LaYS3 (P21/m): theory against experiment

Band gap. In the lab it is 2.0 eV (at an unstated temperature). Calculations give 1.11 eV with DFT-r2SCAN and 1.54 eV with DFT-HSE06.